Simulation summary

compound, space group, system, method, remark, result, measured
trimagnesium diphosphide, "P-3m1, No. 164", "(11-20) surface plane, 10.3 Å thick film", PBE0@PBE, -, calculated bandgap 2.2 eV, bulk Mg3P2 (Ia-3): band gap = 1.6 eV (approximate value)
ordered Mg0.5Zn0.5O, "P4/mmm, No. 123", "(110) surface plane, 4.2 Å thick film", SevenNet-0 (machine-learned potential), -, surface energy σ 0.7 J/m², -
TiHfGe2Si2, "C2, No. 5", -, LDA, doubtful: it includes the strain energy of another functional's geometry, formation energy from the elements -0.5 eV/atom, -
TiMo2Co2Si3, Cmcm, -, PBEsol, doubtful: it includes the strain energy of another functional's geometry, formation energy from the elements -0.6 eV/atom, -
stishovite (SiO2), P42/mnm, "(001) surface, 6.7 Å film", PBE+D3(BJ), -, E_vac − E_CBM 4.3 eV, "SiO2 (amorphous): electron affinity = 0.9 eV (300 K, approximate)"
β-tungsten monoboride, -, "neutral V_B, 28-atom host supercell", PBEsol, -, average outward displacement of the defect's nearest neighbors -0.034 angstrom; maximum host-atom displacement 0.036 angstrom, -
β-plumbous oxide, "Pbcm, No. 57", -, rVV10, -, volume per atom 20 Å^3/atom, volume = 19.08 Å³/atom (diffraction)
PbSi5, "C2/m, No. 12", "(110) surface plane, 3.9 Å thick film", PBEsol, -, calculated bandgap 0.0 eV, -
ordered In0.5Al0.5Sb, "P3m1, No. 156", -, PBEsol, -, unit cell dimension a 4.487 angstrom; c 21.94 angstrom, -
W3Ge2Si4, "Fmm2, No. 42", -, PBE, -, unit cell dimension a 4.625 angstrom; b-axis lattice constant 13.88 angstrom; c 8.009 angstrom, -
Pt3Se5S, R3, "sheet, 3 layers", LDA, doubtful, electronic DOS in a window of about ±0.2 eV centered on the Fermi energy 0.168 states/eV per atom, -
δ-tungsten mononitride, "P-6m2, No. 187", -, optB86b-vdW, -, electronic DOS in a window of about ±0.2 eV centered on the Fermi energy 0.499 states/eV per atom; average electron speed at the Fermi level 7.179 10⁵ m/s, -